How well do first-principles methods describe alpha-LuAlB4?

Volume. In the lab it is 9.80 Å³/atom (diffraction) and 9.88 Å³/atom (299 K, diffraction). Calculations give 9.76 Å³/atom with r2SCAN.